Crystal, Space group, Functional, Remark, Result, expt.
CrAuTe4, P2/m, r2SCAN, -, largest atomic moment 3.17 μB; magnetisation 0.00 T; size of the spin polarisation at Fermi level 0.0 %; lead of parallel spins over the best other order -34 meV per magnetic atom, -
Hg6UTh, P-3m1, PBE, -, largest atomic moment 2.62 μB; magnetisation 0.00 T; size of the spin polarisation at Fermi level 0.0 %; lead of parallel spins over the best other order -36 meV per magnetic atom, -
RbMo3F6, C2/m, r2SCAN+U, -, largest atomic moment 2.08 μB; magnetisation 0.00 T; lead of parallel spins over the best other order -200 meV per magnetic atom, -
Ba2CuO5C, I-42m, r2SCAN, -, largest atomic moment 0.50 μB; magnetisation 0.00 T, -
Al3Ti5Lu, P-6m2, r2SCAN, the magnetic order is undecided, largest atomic moment 0.97 μB; magnetisation 0.20 T; size of the spin polarisation at Fermi level 7 %, -
MoMn2N3, P6_3/mmc, r2SCAN, -, largest atomic moment 3.41 μB; magnetisation 0.00 T; size of the spin polarisation at Fermi level 0.0 %; lead of parallel spins over the best other order -197 meV per magnetic atom, -
Co2Mn3O8, P63mc, r2SCAN+U, -, largest atomic moment 2.59 μB; magnetisation 0.26 T; lead of parallel spins over the best other order -36 meV per magnetic atom, -
Fe2Sr3O5Cl2, I4/mmm, r2SCAN, -, largest atomic moment 3.59 μB; magnetisation 0.00 T; lead of parallel spins over the best other order -379 meV per magnetic atom, "ordered moment 4.4 μB (for Fe, neutron powder diffraction at low temperature)"
ScFe3O6, R3, PBE, -, largest atomic moment 3.56 μB; magnetisation 0.55 T; lead of parallel spins over the best other order -243 meV per magnetic atom, -
KCrTe2, R-3m, r2SCAN+rVV10, -, largest atomic moment 3.23 μB; magnetisation 0.30 T; lead of parallel spins over the best other order 0.0 meV per magnetic atom, -
Cs2HgNiBr6, P-6m2, r2SCAN, -, largest atomic moment 1.56 μB; magnetisation 0.00 T; lead of parallel spins over the best other order -3 meV per magnetic atom, -
zircon-type CrLuO4, -, r2SCAN+U, -, largest atomic moment 0.81 μB; magnetisation 0.15 T; lead of parallel spins over the best other order 6 meV per magnetic atom, -